Calculated properties

* Cs2RuO4 (Pnma): hybrid DFT (HSE06) calculated band-gap energy 2.70 eV
* rhombohedral CdSSeZn (R3m): G0W0 with spin-orbit coupling calculated band-gap energy 1.85 eV [observed: Cd0.5Zn0.5S0.5Se0.5 (wurtzite, P63mc): band gap 2.43 eV (film, 300 K, optical transmission)]
* A-site-ordered perovskite Cu3O12Ru4Sr: DFT (r2SCAN) calculated band-gap energy 0.00 eV
* orthorhombic BiHfNi (Pmma): DFT (r2SCAN) calculated band-gap energy 0.00 eV
* 2H-Te2W: hybrid DFT (HSE06) calculated band-gap energy 1.27 eV [observed: Te2W (1T', 6-layer polytype): band gap 0.06 eV (quantum spin Hall monolayer on bilayer graphene/6H-SiC, ARPES)]
* orthorhombic Cu3S2Se2Ta (Cmm2): hybrid DFT (HSE06) calculated band-gap energy 2.66 eV
* Sc2Ge2O7 (Fd-3m): hybrid DFT (HSE06) calculated band-gap energy 5.63 eV
* tetragonal NaNd5Se8 (I-4): hybrid DFT (HSE06) (remark: 4f levels left out) calculated band-gap energy 2.33 eV
* tetragonal AgBO4Zn2 (I-42m): DFT (r2SCAN) calculated band-gap energy 0.94 eV
* trigonal Ag2In3 (P-3m1): DFT (r2SCAN) calculated band-gap energy 0.00 eV
* monoclinic Bi2O2Sr2Te3 (C2/m): hybrid DFT (HSE06) calculated band-gap energy 1.32 eV
* spinel CdS4Tm2: hybrid DFT (HSE06) (remark: 4f levels left out) calculated band-gap energy 2.13 eV [observed: optical gap 2.4 eV (spinel, approximate, optical absorption)]
* orthorhombic O3PrSc: DFT (r2SCAN) (remark: 4f levels left out) calculated band-gap energy 4.87 eV [observed: band gap 4.74 eV]
* monoclinic O5Ti2V (C2/c): hybrid DFT (HSE06) calculated band-gap energy 1.32 eV
* tetragonal Al5Co2Ho3 (P4/mbm): DFT (r2SCAN) (remark: 4f levels left out) calculated band-gap energy 0.00 eV
* cubic SbSc3Te3 (I4132): DFT (r2SCAN) (remark: without spin-orbit coupling) calculated band-gap energy 0.00 eV
* tetragonal Ca3Fe2O12SiZr2 (I41/acd): hybrid DFT (HSE06) calculated band-gap energy 4.37 eV
* Sr2CaUO6 (P21/c): hybrid DFT (HSE06) calculated band-gap energy 4.14 eV
* Ga5As3Te3 (Cm): hybrid DFT (HSE06) calculated band-gap energy 0.31 eV
* tetragonal Cu2GeMgTe4 (I-42m): hybrid DFT (HSE06) calculated band-gap energy 0.87 eV
* half-Heusler GePtTi: evGW0 calculated band-gap energy 1.23 eV
* monoclinic CdP4 (P21/c): hybrid DFT (HSE06) calculated band-gap energy 0.95 eV [observed: band gap 1.15 eV (monoclinic, polycrystal, thermal gap from electrical measurements, resistivity and Hall constant)]
* triclinic Cu2S2Se2SiZn (P1): hybrid DFT (HSE06) calculated band-gap energy 2.40 eV
* triclinic Rb2S7Sb4 (P-1): r2SCAN+rVV10 calculated band-gap energy 2.22 eV